Calculated properties

With PBE, we obtain for alpha-NiS (P63/mmc) (+1.2% shear strain between [11-20] and [1-100]) (remark: without LO-TO splitting) a maximum zone-center phonon frequency (no LO-TO splitting) of 273 cm^-1. Experiment gives unstrained NiS (R3m) a highest zone-centre phonon of 370 cm⁻¹ (Raman).
Calculations on an ultrathin sheet of GaHO2 with PBE (remark: without LO-TO splitting) yield a maximum zone-center phonon frequency (no LO-TO splitting) of 2001 cm^-1.
Calculations on In4TeSe2S (P3m1) with PBE+D4 (remark: without LO-TO splitting) yield a maximum zone-center phonon frequency (no LO-TO splitting) of 248 cm^-1.
With r2SCAN, we obtain for Mo2VSc (P2/m, monoclinic) (biaxially strained by +3% in the (010) plane) (remark: without LO-TO splitting) a maximum zone-center phonon frequency (no LO-TO splitting) of 283 cm^-1.
Calculations on Rb2BaZnF6 (P4/mmm) with PET-MAD-S 1.6+D3(BJ) (machine-learned potential) (remark: without LO-TO splitting) yield a maximum zone-center phonon frequency (no LO-TO splitting) of 571 cm^-1.
With PBE, we obtain for hexagonal cadmium selenide (lattice fixed to that of CdS) (remark: without LO-TO splitting) a maximum zone-center phonon frequency (no LO-TO splitting) of 217 cm^-1.
Calculations on ZrTiO4 (P-4m2) with PBEsol (remark: without LO-TO splitting) yield a maximum zone-center phonon frequency (no LO-TO splitting) of 675 cm^-1. Measurements on ZrTiO4 (alloy, Pbcn) find a highest zone-centre phonon of 799 cm⁻¹ (Raman spectroscopy).
With MACE-MPA-0 (machine-learned potential), we obtain for NiIrMn6N2 (P4/mmm, tetragonal) (remark: without LO-TO splitting) a maximum zone-center phonon frequency (no LO-TO splitting) of 622 cm^-1.
Calculations on SrPbTi2O6 (I4mm) with PBE (remark: without LO-TO splitting) yield a maximum zone-center phonon frequency (no LO-TO splitting) of 792 cm^-1.
With PBE+D3(BJ), we obtain for W3S5Se (Cm) (+2% biaxial strain in the (001) plane) (remark: without LO-TO splitting) a maximum zone-center phonon frequency (no LO-TO splitting) of 415 cm^-1.
With PBEsol, we obtain for wurtzite aluminum nitride (P6_3mc, hexagonal) (-2% strain applied along the [0001] axis) (remark: without LO-TO splitting) a maximum zone-center phonon frequency (no LO-TO splitting) of 722 cm^-1. Measurements on AlN (F-43m) find a highest zone-centre phonon of 646 cm⁻¹ (film, infrared spectroscopic ellipsometry).
Calculations on LiCaPb2 (F-43m) (on the lattice of LiCaIn2) with PBEsol (remark: without LO-TO splitting) yield a maximum zone-center phonon frequency (no LO-TO splitting) of 274 cm^-1.
With PET-OMat-S (machine-learned potential), we obtain for WGeSi2O8 (P3m1, trigonal) (remark: without LO-TO splitting) a maximum zone-center phonon frequency (no LO-TO splitting) of 1191 cm^-1.
With SevenNet-l3i5 (machine-learned potential), we obtain for Zn4AgMn3 (Cmmm, orthorhombic) (remark: without LO-TO splitting) a maximum zone-center phonon frequency (no LO-TO splitting) of 243 cm^-1.
Calculations on MoK2Cl3Br3 (R3m, rhombohedral) with PET-OMat-S (machine-learned potential) (remark: without LO-TO splitting) yield a maximum zone-center phonon frequency (no LO-TO splitting) of 305 cm^-1.
With PET-OMat-S (machine-learned potential), we obtain for Ge3C (P-4m2, tetragonal) (remark: without LO-TO splitting) a maximum zone-center phonon frequency (no LO-TO splitting) of 529 cm^-1.
With optB88-vdW, we obtain for B2 RuAl (Pm-3m, cubic) (lattice fixed to that of TiRu) (remark: without LO-TO splitting) a maximum zone-center phonon frequency (no LO-TO splitting) of 254 cm^-1.
Calculations on NbZrPb2O6 (R3m, rhombohedral) with SevenNet-l3i5 (machine-learned potential) (remark: without LO-TO splitting) yield a maximum zone-center phonon frequency (no LO-TO splitting) of 699 cm^-1.
With MACE-MPA-0+D3(BJ) (machine-learned potential), we obtain for SnCdSc2O6 (P-6m2, hexagonal) (remark: without LO-TO splitting) a maximum zone-center phonon frequency (no LO-TO splitting) of 624 cm^-1.
With PBE, we obtain for tetragonal lead titanate (+1.6% strain applied along the [001] axis) (remark: without LO-TO splitting) a maximum zone-center phonon frequency (no LO-TO splitting) of 754 cm^-1. When unstrained PbTiO3 (tetragonal, P4mm) is measured, the highest zone-centre phonon is 794 cm⁻¹ (single crystal, A1(LO3) mode, Raman).
With Tersoff (force field), we obtain for Ge5Si3 (P3m1, trigonal) (-2.4% strain applied along the [11-20] axis) (remark: without LO-TO splitting) a maximum zone-center phonon frequency (no LO-TO splitting) of 513 cm^-1.
Calculations on NiAs-type nickel(II) telluride (P6_3/mmc, hexagonal) with LDA (remark: without LO-TO splitting) yield a maximum zone-center phonon frequency (no LO-TO splitting) of 222 cm^-1.
With PBEsol, we obtain for SnSiO4 (F-43m, cubic) (remark: without LO-TO splitting) a maximum zone-center phonon frequency (no LO-TO splitting) of 1084 cm^-1.
Calculations on CuAu-ordered AlGaN2 (biaxially strained by -1.5% in the (110) plane) with PBEsol (remark: without LO-TO splitting) yield a maximum zone-center phonon frequency (no LO-TO splitting) of 694 cm^-1.
With MACE-MPA-0 (machine-learned potential), we obtain for TiLaSO6 (P312, trigonal) (remark: without LO-TO splitting) a maximum zone-center phonon frequency (no LO-TO splitting) of 669 cm^-1.
Calculations on ZrO2 (P42/nmc) (at 7.5 GPa) with r2SCAN (remark: without LO-TO splitting) yield a maximum zone-center phonon frequency (no LO-TO splitting) of 683 cm^-1. Experiment gives ZrO2 (tetragonal, P42/nmc) at ambient pressure a highest zone-centre phonon of 648 cm⁻¹ (powder, Raman spectroscopy).
With PET-OMat-S (machine-learned potential), we obtain for K2TaNbO6 (P4/mmm) (-2.4% uniaxial strain along [001]) (remark: without LO-TO splitting) a maximum zone-center phonon frequency (no LO-TO splitting) of 884 cm^-1.
Calculations on KNaTaNbO6 (Pmmm) with SevenNet-l3i5 (machine-learned potential) (remark: without LO-TO splitting) yield a maximum zone-center phonon frequency (no LO-TO splitting) of 849 cm^-1.
Calculations on fluorite-type strontium chloride (biaxially strained by +1% in the (001) plane) with r2SCAN+D3(BJ)-ATM (remark: without LO-TO splitting) yield a maximum zone-center phonon frequency (no LO-TO splitting) of 189 cm^-1.
Calculations on Li3NaH4 (Pmmm, orthorhombic) (biaxially strained by -1.5% in the (100) plane) with PBE (remark: without LO-TO splitting) yield a maximum zone-center phonon frequency (no LO-TO splitting) of 1181 cm^-1.
Calculations on Ni8FeCo7 (Fmmm, orthorhombic) with MEAM (force field) (remark: without LO-TO splitting) yield a maximum zone-center phonon frequency (no LO-TO splitting) of 304 cm^-1.
Calculations on Ga3In2As5 (I-4m2, tetragonal) (+1.5% strain applied along the [110] axis) with PBEsol (remark: without LO-TO splitting) yield a maximum zone-center phonon frequency (no LO-TO splitting) of 258 cm^-1. When unstrained In0.4Ga0.6As (alloy, F-43m) is measured, the highest zone-centre phonon is 260 cm⁻¹ (far-infrared reflectivity).